Calculated properties

Task: estimate the r²SCAN result for Ga3Cr4Hf in P4/mmm.
Answer: net magnetic moment μ 1.33 μB/atom

Q: What does revTPSS give for Cr3Si in Fm-3m (remark: doubtful)?
A: The net magnetic moment μ is 0.50 μB/atom.

Task: estimate the r2SCAN+SOC result for Co3RhN in Pm-3m.
Answer: net magnetic moment μ 1.29 μB/atom

Task: estimate the r²SCAN result for Ni5Pd2Fe2 in C2/m (under biaxial strain of +3% in the (010) plane).
Answer: net magnetic moment μ 1.17 μB/atom

Task: estimate the GGA-PBEsol result for Fe6Mn in C2/m (+3% [010] uniaxial strain, lateral dimensions fixed) (remark: not the ground state; doubtful).
Answer: net magnetic moment μ 0.67 μB/atom

Task: estimate the LDA result for ZnCu2CrN in P4/mmm ((001) in-plane biaxial strain of -4.5%, no out-of-plane cell relaxation).
Answer: net magnetic moment μ 0.16 μB/atom

Task: estimate the SOGGA result for Sc2MnCuC in P4/mmm (remark: not the ground state).
Answer: net magnetic moment μ 0.28 μB/atom

Task: estimate the PBEsol+U result for Zn2Fe3Ho in P6/mmm.
Answer: net magnetic moment μ 1.53 μB/atom

Task: estimate the HSE06 result for CoUAs2 in P4/nmm.
Answer: net magnetic moment μ 0.65 μB/atom
In the lab, it shows a net moment of 0.45 μB/atom (roughly).

Task: estimate the SCAN0 result for MoPO5 in C2/c.
Answer: net magnetic moment μ 0.14 μB/atom

Task: estimate the GGA-PBEsol result for MnFe4Pd2Ni in P4/mmm (+1.2% uniaxial strain along [100]).
Answer: net magnetic moment μ 1.93 μB/atom

Q: What does GGA-PBEsol give for Ni4Mo in R-3m?
A: The net magnetic moment μ is 0.34 μB/atom.

Task: estimate the LAK result for K3MoTe4 in I-43m.
Answer: net magnetic moment μ 0.12 μB/atom

Task: estimate the r²SCAN result for V3Mn4Si in R-3m (remark: doubtful).
Answer: net magnetic moment μ 0.13 μB/atom

Q: What does r²SCAN give for Sb4MnSe8 in R-3m (under biaxial strain of +2.4% in the (0001) plane)?
A: The net magnetic moment μ is 0.31 μB/atom.

Q: What does v2-sregTM give for CoGaF6 in R-3 (+1.5% [0001] uniaxial strain, lateral dimensions fixed)?
A: The net magnetic moment μ is 0.50 μB/atom.

Task: estimate the LAK result for LaNiO2 in P4/mmm.
Answer: net magnetic moment μ 0.24 μB/atom

Q: What does r²SCAN give for Co2Se3 in R-3?
A: The net magnetic moment μ is 0.24 μB/atom.

Task: estimate the LDA result for AlCoPt in C2/m.
Answer: net magnetic moment μ 0.32 μB/atom

Q: What does r²SCAN give for ScPrOS2 in P4/nmm (remark: doubtful: the cell isn't fully relaxed)?
A: The net magnetic moment μ is 0.38 μB/atom.

Task: estimate the GGA-PBEsol result for Al2PtRh2IrMn2 in P-4m2 (P-4m2 ordering, 67% unlike pairs).
Answer: net magnetic moment μ 1.11 μB/atom

Q: What does r²SCAN give for VS in P63mc (spins parallel)?
A: The net magnetic moment μ is 1.50 μB/atom.

Task: estimate the rev-vdW-DF2 result for VZr2SSe5 in P3m1.
Answer: net magnetic moment μ 0.12 μB/atom

Task: estimate the v2-sregTM result for L10 NiPt in P4/mmm (+4.5% shear strain between [001] and [100]).
Answer: net magnetic moment μ 0.56 μB/atom
Measurements on unstrained NiPt (disordered, Fm-3m) find a saturation moment per atom of 0.25 μB (disordered, vibrating sample magnetometer).

Task: estimate the HSE06 result for ReCaF6 in R-3 (-1.6% uniaxial deformation along [0001]).
Answer: net magnetic moment μ 0.38 μB/atom

Task: estimate the LDA result for CoGeO3 in R32.
Answer: net magnetic moment μ 0.60 μB/atom

Task: estimate the HSE06 result for GaFeCr2N in P4/mmm (under biaxial strain of +2.4% in the (001) plane).
Answer: net magnetic moment μ 1.62 μB/atom

Task: estimate the GGA-PBEsol result for VNiLa2O6 in R-3 (at 4.5 gigapascals).
Answer: net magnetic moment μ 0.10 μB/atom

Q: What does HSE06 give for YFeIn in C2/m (at 4 GPa) (remark: doubtful: it relaxed to a cell whose proportions differ from the given one's by over 8%)?
A: The net magnetic moment μ is 0.88 μB/atom.

Task: estimate the HISS result for CoPd3 in I4/mmm.
Answer: net magnetic moment μ 0.79 μB/atom
When CoPd3 (alloy, Fm-3m) is measured, the saturation moment per atom is 0.85 μB (magnetic induction).

Task: estimate the LDA result for PuNTe in P4/nmm (+3% biaxial strain in the (001) plane, other dimensions held).
Answer: net magnetic moment μ 1.17 μB/atom

Q: What does LDA give for Fe3Ni5 in P4/mmm (at 3 GPa)?
A: The net magnetic moment μ is 1.33 μB/atom.